DFT results

DFT (LDA) run on tetragonal KNbO3, +1.5% biaxial strain in the (001) plane (remark: without LO-TO splitting) finished: maximum zone-center phonon frequency (no LO-TO splitting) = 535 1/cm; vs experiment: unstrained KNbO3 (orthorhombic perovskite, Amm2): highest zone-centre phonon = 601 cm⁻¹ (ceramic, Raman)